Computed values

Compound	Symmetry	System	Method	Remark	Result	measured
rhombohedral boron nitride	-	uniaxially strained by +1% along [11-20]	r2SCAN+rVV10	doubtful: two programs disagree under rev-vdW-DF2	lattice thermal conductivity parallel to c (300 K) 11.95 W/(m·K)	unstrained BN (P63/mmc): thermal conductivity 3.3 W/(m K) (along c, 295 K, thermoreflectance)
tetragonal Zr2N2O	I4/mmm	-	PBEsol+U	-	cell volume per atom 17.6 Å^3/atom	-
tetragonal Ru2SrGeAs	I4mm	-	hybrid DFT (HSE06)	-	bulk modulus K 90 GPa	-
Zr2TaSiC4	P3m1	-	SCAN	doubtful: it includes the strain energy of another functional's geometry	enthalpy of formation -0.15 eV/atom	-
tetragonal Mg2Rb2AsSb	P4mm	-	DFT (PBEsol)	-	calculated minimum direct band gap 1.021 eV	-
monoclinic CuRhTe4	P2/m	uniaxially strained by -1.6% along [100]	hybrid DFT (HSE06)	-	cell volume per atom 25.2 Å^3/atom	-
trigonal VTiHfN3	P3m1	-	hybrid DFT (HSE06)	-	cell volume per atom 9.8 Å^3/atom	-
orthorhombic In2S2Se	Imm2	-	DFT (PBEsol)	without LO-TO splitting	highest-frequency Γ mode without LO–TO splitting 293 cm^-1	-